DFT results

| Crystal | Symmetry | Case | Theory | Total magnetic moment per atom [μ_B/atom] | expt. |
|---|---|---|---|---|---|
| hexagonal copper(I) chromite (CuCrO₂) | P6₃/mmc | -1.5% (0001) biaxial strain | TM | 0.75 | - |
| tetragonal Mn₂FePtNi₂ | P4mm | - | DFT (PBEsol) | 1.94 | - |
| triclinic Mg₆FeCoC₈ | P1̄ | - | DFT (PBEsol) | 0.06 | - |
| monoclinic ordered Hf₀.₅Ti₀.₅CrN | Pm | - | DFT (PBEsol) | 0.16 | - |
| Fe3Ge | Fm-3m | +0.5% uniaxial strain along [111] | DFT (PBEsol) | 1.28 | unstrained Fe3Ge (Fm-3m): saturation moment per atom = 1.323 μB (saturation magnetisation) |
| tetragonal CaRuO₄ | I4₁/amd | -1% (001) biaxial strain | DFT (PBEsol) | 0.00 | - |
| tetragonal Mn₂AlGaN | P4/mmm | - | hybrid DFT (HSE06) | 1.46 | - |
| K3CeAs2S8 | P21/c | on the lattice of K3CeP2S8 | MVS | 0.07 | - |